Computed values

ordered MgS0.25Se0.75 in R3m | HSE06 | calculated band gap: 3.66 eV
NiAs-type MgTe, (0001) in-plane biaxial strain of +1% | LDA | calculated Eg (direct): 1.479 eV; vs expt.: unstrained MgTe (F-43m): band gap = 3.6 eV
KZn2Cd2As3 in R-3m | LDA | mean atomic volume: 22.6 Å³ per atom
AgTaWMo in Pm | PET-OMat-S (machine-learned potential) | GH: 58.08 GPa | Hill Young's modulus EH: 157.7 GPa | Voigt-Reuss-Hill Poisson ratio ν_VRH: 0.358 | polycrystalline P-wave velocity: 4.340 km/s | polycrystalline transverse sound velocity: 2.042 km/s | ΘD (elastic): 266.4 K
NaSr2AcTe2Se2 in P2/m | HSE06 | calculated Eg (direct): 2.117 eV
wurtzite BN, uniaxial [11-20] strain of +2.4% | DD-r2SCANH | calculated Eg (direct): 10.45 eV; vs expt.: BN (hexagonal (layered), P63/mmc): smallest direct gap = 6.42 eV (film, 300 K, photocurrent excitation spectroscopy)
CuIr3 in Cmmm | PBEsol | N(E) within ~0.2 eV of EF: 1.568 states/eV per atom | average Fermi velocity: 3.086 10⁵ m/s | GH: 144.5 GPa | Hill Young's modulus EH: 377.4 GPa | Drude plasma energy ħω_p averaged over directions: 6.999 eV | bulk resistivity × MFP, directional mean: 4.919 10⁻¹⁶ Ω m²
FeRuRhGe in F-43m | HSE12 | elastic tensor component C44: 115.3 GPa | largest single-site spin moment (m_max): 3.682 μ_B | Voigt-Reuss-Hill Poisson ratio ν_VRH: 0.333 | polycrystalline P-wave velocity: 5.948 km/s | polycrystalline transverse sound velocity: 2.979 km/s | ΘD (elastic): 419.9 K
PbSTe in P63mc | r2SCAN+rVV10 (remark: without LO-TO splitting) | highest phonon wavenumber at q = 0 (without LO–TO splitting): 200 cm⁻¹
BaMgPt2In in I-4m2, with the lattice vectors of BaMgPt2Al | SCAN | N(E) within ~0.2 eV of EF: 0.441 states/eV per atom
ferruccite (NaBF4) in Cmcm | r2SCAN | mean atomic volume: 11.6 Å³ per atom; vs expt.: volume = 12.11 Å³/atom (diffraction)
W2S5O in C2/m | PBEsol | highest Γ-point phonon frequency of the simulation cell: 713.2 cm⁻¹
TiIrGe in P-6m2, +1.5% uniaxial deformation along [0001], cell otherwise fixed | rVV10 | N(E) within ~0.2 eV of EF: 0.731 states/eV per atom | average Fermi velocity: 3.857 10⁵ m/s
SrBi2S4 in R-3m | r2SCAN+rVV10+SOC | effective mass of electrons: 0.31 m0
Ti8NbVCo2 in I4/mmm | PBEsol | N(E) within ~0.4 eV of EF: 1.550 states/eV per atom
wurtzite AlN in P63mc, -3.6% biaxial strain in the (10-10) plane | r2SCAN | lowest ω_opt(Γ) (< 0 if imaginary): 248.6 cm⁻¹ | average κL at room temperature: 403.5 W/mK | lattice contribution to the thermal conductivity normal to the c axis at room temperature: 409.0 W/mK | c-axis component of the lattice thermal conductivity tensor at room temperature: 392.6 W/mK | average lattice thermal conductivity of the isotopically pure crystal at room temperature: 404.1 W/mK; vs expt.: unstrained AlN (2H, P63mc): thermal conductivity = 2.85 W/(cm K); unstrained AlN (P63mc): thermal conductivity = 260 W/(m K) (ceramic, >99.8% purity), thermal conductivity = 170 W/(m K) (manufacturer's data)